Computed values

1. NiF3 (nickel trifluoride) (No. 148): r2SCAN+U volume 10.7 Å³ per atom
2. Pb3(BO3)F3 (P1): DFT (r2SCAN) volume 17.7 Å³ per atom
3. Sr2SnTe3 (No. 44), gap: HSE06, wavelength: 589, thickness: 500: r2SCAN with independent particles and HSE06's gap, where absorption reaches 1 per μm photon energy at which absorption reaches 1 per μm 1.26 eV
4. Ca2Sn5Sb (No. 123), compare: mixture: LDA against the same mixture energy in LDA above the mixture of its competing phases -18 meV per atom
5. CsScO2 (Pna21), gap: HSE06, wavelength: 589, thickness: 500: r2SCAN+rVV10 with independent particles and HSE06's gap, where absorption reaches 1 per μm (remark: 0.76 eV above the gap) photon energy at which absorption reaches 1 per μm 6.07 eV
6. CaYSi2 (No. 38): DFT (r2SCAN) net magnetic moment 0.00 μB per atom
7. BaCuGe (No. 194): r2SCAN+rVV10, for the best-conducting or the mean polarisation energy of the lowest plasmon for the best-conducting or the mean polarisation 2.79 eV
8. GeI2 (germanium diiodide) (No. 166): DFT (r2SCAN) electronic permittivity by r2SCAN 6.92
9. BaTh2C6 (C2/m): r2SCAN, from the optical spectrum plasma energy of the free electrons 4.29 eV
10. RbTa2O2Cl4 (Pmm2): r2SCAN+rVV10 volume 22.1 Å³ per atom
11. Pb3O2(CO3) (Cmc21): r2SCAN+rVV10 density 8.18 g/cm³, energy above competing phases 21 meV/atom, cohesive energy 4.88 eV/atom
12. OsReO6 (No. 225): DFT (r2SCAN) calculated band gap 0.00 eV
13. Ba5SrC12O12N12 (No. 155): r2SCAN+rVV10 density 3.81 g/cm³, energy above competing phases -5 meV/atom, cohesive energy 6.11 eV/atom
14. Sr2H2IBr (No. 99): hybrid DFT (HSE06) calculated band gap 4.45 eV
15. Hg2Nb4O5 (P4/mmm): isotropic Eliashberg theory in r2SCAN superconducting temperature by isotropic Eliashberg theory in r2SCAN 2.1 K
16. Bi2Se3 (bismuth selenide) (No. 71): r2SCAN+rVV10 density 7.14 g/cm³, energy above competing phases 77 meV/atom, cohesive energy 3.00 eV/atom [measured: Bi2Se3 (R-3m): cohesive energy 2.62 eV per atom (heats of formation); Bi2Se3 (rhombohedral, R-3m): density 7.66 g/cm³ (293 K)]
17. m-silver dimolybdate, gap: HSE06, wavelength: 589, thickness: 500: r2SCAN with spin-orbit coupling, by independent particles and with the shift to HSE06's gap, at long wavelengths long-wave refractive index by independent particles with spin-orbit coupling 2.35, long-wave birefringence by independent particles with spin-orbit coupling 0.031
18. Hg3AsSe4I (P63mc): HSE06+D3 calculated band gap 2.01 eV [measured: band gap 2.13 eV (optical absorption)]
19. Zr3SiN (No. 63): DFT (r2SCAN) formation energy -1.30 eV per atom
20. Sr4H4I3Br (No. 99): r2SCAN+rVV10 calculated least direct gap 3.81 eV
21. SrPtAl4Si2 (No. 123): DFT (r2SCAN) resistivity at 300 K 29.4 μΩ cm
22. ZrBr2 (zirconium dibromide) (No. 31): r2SCAN+rVV10 calculated band gap 0.55 eV
23. Li2Mg4Hf9N14 (P-3m1): DFT (r2SCAN) formation energy -1.67 eV per atom
24. NaTaXe2Cl6 (No. 225): DFT (r2SCAN) electronic permittivity by r2SCAN 3.03
25. Ta2Ni2H3 (Pmc21): DFT (r2SCAN) volume 9.2 Å³ per atom
26. SrPd2Ge2 (I4/mmm): r2SCAN+rVV10 volume 19.6 Å³ per atom
27. Ca8Si19O40F12 (No. 1): DFT (r2SCAN) formation energy -3.28 eV per atom
28. NaTlO (No. 160): r2SCAN, of the electrons alone, at long wavelengths birefringence 0.448, refractive index 2.432
29. PdSeS (P-3m1): r2SCAN+rVV10 volume 18.7 Å³ per atom
30. YInS3 (No. 160): r2SCAN+rVV10, averaged at 300 K mean hole mass 1.49 mₑ
31. CaSn2F6 (No. 1): r2SCAN+rVV10 formation energy -3.06 eV per atom
32. GeNH (No. 215): r2SCAN+D4 volume 14.3 Å³ per atom